Computed values

We ran r2SCAN meta-GGA on tetragonal Zr3Pd2In (space group P4/mmm) and found that its atomic volume is 19.7 Å³ per atom.

We ran r2SCAN meta-GGA on AgSnAsS4 (space group Imma) and found that its atomic volume is 22.2 Å³ per atom.

When orthorhombic K2Fe2O(C2O4)2Cl2·4H2O (space group Fdd2) is calculated with r²SCAN+U+rVV10, the atomic volume is 12.2 Å³ per atom. Experimentally, it has a volume of 12.59 Å³/atom (100 K, diffraction).

When monoclinic C12H8Br2N2O2 (space group P21/c) is calculated with r²SCAN+rVV10, the atomic volume is 11.3 Å³ per atom. In experiments on it, the volume is 12.52 Å³/atom (290 K, diffraction).

When K2SO3 (space group P-3m1) is calculated with r2SCAN meta-GGA, the atomic volume is 17.7 Å³ per atom.

When tetragonal Rb2SrRu2O7 (space group I4/mmm) is calculated with r2SCAN meta-GGA, the atomic volume is 14.1 Å³ per atom.

We ran r2SCAN meta-GGA on tetragonal LaPdZn6 (space group P4/mmm) and found that its atomic volume is 18.4 Å³ per atom.

When orthorhombic MoRu3P2 (space group Pmc21) is calculated with r2SCAN meta-GGA, the atomic volume is 13.3 Å³ per atom.

When tetragonal Mg2ZrPt5 (space group I4/mmm) is calculated with r2SCAN meta-GGA, the atomic volume is 15.9 Å³ per atom.

When orthorhombic Ag2InSn (space group Amm2) is calculated with r2SCAN meta-GGA, the atomic volume is 21.6 Å³ per atom.

We ran r2SCAN meta-GGA on monoclinic Ba2ZnSn2 (space group C2/m) and found that its atomic volume is 33.3 Å³ per atom.

When monoclinic Tl2HgPu3O12 (space group C2/m) is calculated with r2SCAN meta-GGA, the atomic volume is 17.0 Å³ per atom.

When orthorhombic LaPt3B (space group Imma) is calculated with r2SCAN meta-GGA, the atomic volume is 18.0 Å³ per atom.

We ran r2SCAN meta-GGA on cubic Pd6In2H (space group Fm-3m) and found that its atomic volume is 14.4 Å³ per atom.

When orthorhombic GdAl (space group Cmcm) is calculated with r2SCAN meta-GGA, the atomic volume is 23.9 Å³ per atom.

When Ac2CuRuO6 (space group I4/m) is calculated with r2SCAN meta-GGA, the atomic volume is 12.9 Å³ per atom.

We ran r²SCAN+rVV10 on rhombohedral MoTeS (space group R3m) and found that its atomic volume is 21.3 Å³ per atom.

We ran r²SCAN+rVV10 on Cs2LiSrBr5 (space group Cmc21) and found that its atomic volume is 36.9 Å³ per atom.

We ran r²SCAN+rVV10 on PbS (space group P63/mmc) and found that its atomic volume is 26.5 Å³ per atom. In experiments on PbS (Fm-3m), the volume is 25.86 Å³/atom (120 K, diffraction).

We ran r2SCAN meta-GGA on CuAlW2O8 (space group P2/c) and found that its atomic volume is 10.4 Å³ per atom.

When hexagonal Ca2Mo3As3 (space group P-6m2) is calculated with r2SCAN meta-GGA, the atomic volume is 21.0 Å³ per atom.

We ran r2SCAN meta-GGA on orthorhombic Zr3Rh5 (space group Cmcm) and found that its atomic volume is 16.4 Å³ per atom.

We ran r2SCAN meta-GGA on orthorhombic Ag3Sn (space group Imm2) and found that its atomic volume is 19.0 Å³ per atom. In the lab, Ag3Sn (Pmmn) shows a volume of 18.49 Å³/atom (diffraction).

When cubic CrMnRhSi (space group F-43m) is calculated with r2SCAN meta-GGA, the atomic volume is 12.8 Å³ per atom.

We ran r²SCAN+rVV10 on CsInAl2Br8 (space group R-3) and found that its atomic volume is 34.8 Å³ per atom.

When orthorhombic Zr2Co2Zn (space group Immm) is calculated with r2SCAN meta-GGA, the atomic volume is 15.8 Å³ per atom.

We ran r2SCAN meta-GGA on tetragonal ScNiBN (space group P4/nmm) and found that its atomic volume is 10.0 Å³ per atom.

When RhIr3 (space group Pm-3m) is calculated with r2SCAN meta-GGA, the atomic volume is 14.1 Å³ per atom.

We ran r2SCAN meta-GGA on orthorhombic La3Mg2Pt3In (space group Amm2) and found that its atomic volume is 23.7 Å³ per atom.

When hexagonal Sc3IrIn2Al3 (space group P-62m) is calculated with r2SCAN meta-GGA, the atomic volume is 19.5 Å³ per atom.

When tetragonal La6CuAl (space group I4/mmm) is calculated with r2SCAN meta-GGA, the atomic volume is 32.4 Å³ per atom.

We ran r2SCAN meta-GGA on Zr4FeRu3 (space group P4/mmm) and found that its atomic volume is 17.1 Å³ per atom.